{"compound": "Mg2Zn2S3Te", "space_group": "Cmmm", "method": "DFT-PBEsol", "density ρ [g/cm³]": 4.525, "mean NN distance [Å]": 2.580, "lattice parameter along the a axis [Å]": 7.464, "lattice parameter b [Å]": 10.87, "unit-cell edge length c [Å]": 3.648, "Zn-site bond length averaged over the 6 nearest neighbours [Å]": 2.648}
{"compound": "FeZn5", "space_group": "R32", "method": "DFT-r2SCAN", "remark": "not the ground state", "density ρ [g/cm³]": 7.775, "mean NN distance [Å]": 2.651, "lattice parameter along the a axis [Å]": 4.663, "unit-cell edge length c [Å]": 13.02, "Fe-site bond length averaged over the 12 nearest neighbours [Å]": 2.673}
{"compound": "Heusler HfPd2In", "method": "DFT-r2SCAN", "density ρ [g/cm³]": 11.99, "mean NN distance [Å]": 2.834, "lattice parameter along the a axis [Å]": 6.545, "Hf-site bond length averaged over the 8 nearest neighbours [Å]": 2.834, "observed": "a = 6.53 Å (L2_1 Heusler, polycrystal, powder XRD)"}
{"compound": "ScZrIr2", "space_group": "Cmmm", "method": "DFT-r2SCAN", "density ρ [g/cm³]": 12.54, "mean NN distance [Å]": 2.825, "lattice parameter along the a axis [Å]": 6.280, "lattice parameter b [Å]": 6.972, "unit-cell edge length c [Å]": 3.148, "Zr-site bond length averaged over the 14 nearest neighbours [Å]": 3.011}
{"compound": "Cs4BeAs2", "space_group": "R-3m", "method": "DFT-r2SCAN", "density ρ [g/cm³]": 3.768, "mean NN distance [Å]": 2.986, "lattice parameter along the a axis [Å]": 6.212, "unit-cell edge length c [Å]": 27.31, "As-site bond distance averaged over the first neighbor shell [Å]": 2.074}
{"compound": "Ti4AgInN2", "space_group": "P-6m2", "method": "DFT-r2SCAN", "density ρ [g/cm³]": 6.590, "mean NN distance [Å]": 2.296, "lattice parameter along the a axis [Å]": 3.039, "unit-cell edge length c [Å]": 13.93, "Ag-site bond length averaged over the 12 nearest neighbours [Å]": 2.979}
{"compound": "Zn5S2SeTe2", "space_group": "C2/m", "method": "DFT-r2SCAN", "density ρ [g/cm³]": 5.981, "mean NN distance [Å]": 2.514, "lattice parameter along the a axis [Å]": 12.94, "lattice parameter b [Å]": 3.829, "unit-cell edge length c [Å]": 9.497, "conventional unit-cell parameter β [°]": 121.1}
{"compound": "SiSn", "space_group": "Pnnm", "method": "DFT-r2SCAN", "density ρ [g/cm³]": 4.518, "mean NN distance [Å]": 2.468, "lattice parameter along the a axis [Å]": 6.983, "lattice parameter b [Å]": 7.288, "unit-cell edge length c [Å]": 4.241, "Sn-site bond distance averaged over the first neighbor shell [Å]": 2.601}
{"compound": "Li2Ag2TiSe4", "space_group": "C222", "method": "DFT-r2SCAN", "density ρ [g/cm³]": 4.087, "mean NN distance [Å]": 2.515, "lattice parameter along the a axis [Å]": 6.016, "lattice parameter b [Å]": 13.03, "unit-cell edge length c [Å]": 6.151, "Li-site bond length averaged over the 18 nearest neighbours [Å]": 3.779}
{"compound": "ZnWO4", "space_group": "I41/a", "method": "DFT-r2SCAN", "density ρ [g/cm³]": 7.770, "mean NN distance [Å]": 1.840, "lattice parameter along the a axis [Å]": 4.814, "Zn-site bond length averaged over the 8 nearest neighbours [Å]": 2.306, "observed": "ZnWO4 (P2/c): density = 7.8 g/cm³ (experimental density)"}
{"compound": "LaAu2ZnAl2", "space_group": "P-3m1", "method": "DFT-r2SCAN", "density ρ [g/cm³]": 8.958, "mean NN distance [Å]": 2.725, "lattice parameter along the a axis [Å]": 4.395, "unit-cell edge length c [Å]": 7.227, "Al-site bond length averaged over the 10 nearest neighbours [Å]": 2.924}
{"compound": "ScAuSi", "space_group": "F-43m", "method": "DFT-r2SCAN", "density ρ [g/cm³]": 7.667, "mean NN distance [Å]": 2.668, "lattice parameter along the a axis [Å]": 6.162, "Si-site bond length averaged over the 4 nearest neighbours [Å]": 2.668}
{"compound": "Mo2Ru", "space_group": "I4/mmm", "method": "DFT-r2SCAN", "density ρ [g/cm³]": 10.67, "mean NN distance [Å]": 2.672, "lattice parameter along the a axis [Å]": 3.138, "unit-cell edge length c [Å]": 9.261, "Mo-site bond length averaged over the 14 nearest neighbours [Å]": 2.878}
{"compound": "Pt7Ni", "space_group": "Fm-3m", "method": "DFT-r2SCAN", "density ρ [g/cm³]": 19.90, "mean NN distance [Å]": 2.759, "lattice parameter along the a axis [Å]": 7.805, "Ni-site bond length averaged over the 12 nearest neighbours [Å]": 2.759}
{"compound": "Lu6P3TeSe2", "space_group": "C2/m", "method": "DFT-r2SCAN", "density ρ [g/cm³]": 8.809, "mean NN distance [Å]": 2.738, "lattice parameter along the a axis [Å]": 6.850, "lattice parameter b [Å]": 11.86, "unit-cell edge length c [Å]": 7.009, "conventional unit-cell parameter β [°]": 109.0}
{"compound": "KAgTe", "space_group": "P4/nmm", "method": "DFT-HSE06", "density ρ [g/cm³]": 4.905, "mean NN distance [Å]": 3.144, "lattice parameter along the a axis [Å]": 4.828, "unit-cell edge length c [Å]": 7.975, "K-site bond length averaged over the 9 nearest neighbours [Å]": 3.570}
{"compound": "CsInS2", "space_group": "R-3m", "method": "DFT-PBEsol", "density ρ [g/cm³]": 4.924, "mean NN distance [Å]": 2.849, "lattice parameter along the a axis [Å]": 3.933, "unit-cell edge length c [Å]": 23.55, "Cs-site bond length averaged over the 6 nearest neighbours [Å]": 3.397}
{"compound": "Ba3SrCd2S6", "space_group": "Cm", "method": "DFT-r2SCAN", "density ρ [g/cm³]": 4.519, "mean NN distance [Å]": 2.872, "lattice parameter along the a axis [Å]": 21.67, "lattice parameter b [Å]": 4.191, "unit-cell edge length c [Å]": 7.854, "conventional unit-cell parameter β [°]": 109.2}
{"compound": "SrPt6B2", "space_group": "P6/mmm", "method": "DFT-r2SCAN", "density ρ [g/cm³]": 14.09, "mean NN distance [Å]": 2.250, "lattice parameter along the a axis [Å]": 5.631, "unit-cell edge length c [Å]": 5.491, "Sr-site bond length averaged over the 12 nearest neighbours [Å]": 3.123}
{"compound": "GdGa3O6", "space_group": "C2/m", "method": "DFT-PBEsol", "density ρ [g/cm³]": 6.152, "mean NN distance [Å]": 1.904, "lattice parameter along the a axis [Å]": 11.13, "lattice parameter b [Å]": 3.364, "unit-cell edge length c [Å]": 6.998, "conventional unit-cell parameter β [°]": 107.6}
{"compound": "TiWAlC", "space_group": "P-3m1", "method": "DFT-r2SCAN", "density ρ [g/cm³]": 8.377, "mean NN distance [Å]": 2.274, "lattice parameter along the a axis [Å]": 3.019, "unit-cell edge length c [Å]": 13.60, "W-site bond length averaged over the 3 nearest neighbours [Å]": 2.127}
{"compound": "Cs4SeTe", "space_group": "P4/mmm", "method": "DFT-r2SCAN", "density ρ [g/cm³]": 3.712, "mean NN distance [Å]": 3.729, "lattice parameter along the a axis [Å]": 6.140, "unit-cell edge length c [Å]": 8.759, "Cs-site bond length averaged over the 10 nearest neighbours [Å]": 4.121}
{"compound": "ZrPtSi", "space_group": "Pnma", "method": "DFT-PBEsol", "density ρ [g/cm³]": 10.83, "mean NN distance [Å]": 2.564, "lattice parameter along the a axis [Å]": 6.578, "lattice parameter b [Å]": 3.889, "unit-cell edge length c [Å]": 7.536, "Zr-site bond length averaged over the 15 nearest neighbours [Å]": 3.041, "observed": "a = 6.597, b = 3.902, c = 7.54 Å (powder XRD, on the paper's own axes)"}
{"compound": "HfSnS2Se2", "space_group": "Cm", "method": "r2SCAN+D3(BJ)", "density ρ [g/cm³]": 5.851, "mean NN distance [Å]": 2.578, "mean interatomic distance between hafnium and its 6 nearest neighbouring atoms [Å]": 2.622}